Compound  Symmetry  Method  Volume [Å³/atom]  measured
gray As  R-3m  PBEsol+D3(BJ)  19.9  volume 21.33 Å³/atom (78 K, diffraction)
Rb2SnBr3I3  Fmm2  PBEsol  38.0  -
TaNbSe8I  I422  MACE-MPA-0 (machine-learned potential)  28.7  -
ScCrFeCoO6  R3  r2SCAN  9.9  -
TiSnS4  P2/m  vdW-DF-cx  20.8  -
B20 NiSi  -  PBE  11.5  NiSi (Pnma): volume 12.10 Å³/atom (diffraction)
Fe3Co3PdPt2Ni3  Pm  EAM (force field)  11.9  -
GaIn2B5N8  Pm  r2SCAN  9.3  -
LuCoTeSe  P3m1  LDA  18.9  -
NbMoWS6  P1  PBE+D3(BJ)  17.4  -
MgAl  R-3m  PET-OMat-S (machine-learned potential)  19.4  -
YLuTa2O8  P2  PBE  12.5  -
CoZnTe2  P-3m1  PBEsol  19.6  -
Ti5VN6  C2/m  PBEsol  9.2  -
Cd2ZnTe3  I-4m2  PBE  33.6  -
SrCd2Sb2  C2/m  PBEsol  29.7  SrCd2Sb2 (P-3m1): volume 30.04 Å³/atom (diffraction)